Cd(VO)2(PO4)2 (Fdd2): theory against experiment

Volume
- calculated, PBE+U: 11.42 Å³/atom
- calculated, r²SCAN+U: 10.94 Å³/atom
- lab: 10.93 Å³/atom (diffraction)